With PBE, we obtain for Fe3GaAs (iron gallium arsenide) [P-6m2] a mass density of 7.57 g/cm³, a decomposition energy ΔEd (compound minus competing phases) of 159 meV/atom, an energy of cohesion of 4.08 eV atom⁻¹ and a density of states at the Fermi level of 0.71 per eV per atom.
Calculations on Al3Cr5O12 (aluminum chromium oxide) [R3] with r2SCAN+U (remark: the magnetic order is undecided) yield a largest atomic magnetic moment of 2.44 μB, a saturation magnetization of 0.19 T and an energy of the lowest non-ferromagnetic order relative to the ferromagnetic state of -59.2 meV per magnetic atom.
With r2SCAN+U, we obtain for Pb4Fe3O8 (lead iron oxide) [Amm2] a volume of 15.2 Å³ per atom.
Calculations on CdI2-type HfSe2 with r2SCAN+rVV10 yield a formation energy per atom of -1.54 eV atom⁻¹.
With r²SCAN, we obtain for MnFeCo3 intermetallic [P2/m] a volume of 11.6 Å³ per atom.
With vdW-DF-cx, we obtain for 1T-NbSe2 a net spin moment of 0.00 μB per atom.
Calculations on RuMnOCl4 [C2/m] with r2SCAN+U yield a mass density of 3.76 g/cm³ and a decomposition energy ΔEd (compound minus competing phases) of 106 meV/atom.
With r2SCAN+rVV10, we obtain for CeSnCl6 (cerium tin chloride) [P-31c] a mass density of 3.37 g/cm³, a decomposition energy ΔEd (compound minus competing phases) of 115 meV/atom and an energy of cohesion of 3.82 eV atom⁻¹.
With r²SCAN, we obtain for LuPdGe (lutetium palladium germanide) [Pnma] a formation energy per atom of -0.98 eV atom⁻¹.
With PBE, we obtain for EuTa2O6 [C2/m] a volume of 14.8 Å³ per atom. As measured, EuTa2O6 (Pmmm) has a volume of 13.02 Å³/atom (diffraction).
With r²SCAN, we obtain for Mo2Si2N5 [R3m] a volume of 10.5 Å³ per atom.
Calculations on MnK4OF4 [P21/m] with r²SCAN yield a largest atomic magnetic moment of 3.91 μB, a saturation magnetization of 0.00 T and an energy of the lowest non-ferromagnetic order relative to the ferromagnetic state of -75 meV per magnetic atom.
With r²SCAN, we obtain for CaZn2As2 (calcium zinc arsenide) [P-3m1] a formation energy per atom of -0.81 eV atom⁻¹.
With GW (G0W0@r2SCAN), we obtain for KPF6 [R-3] (start: r²SCAN) a theoretical band gap of 13.33 eV.
Calculations on Li2FeC (lithium iron carbide) [P6/mmm] (spin polarisation off) with r²SCAN yield a theoretical band gap of 0.00 eV.
With r²SCAN, we obtain for PmMgAg2 intermetallic [Fm-3m] a formation energy per atom of -0.29 eV atom⁻¹.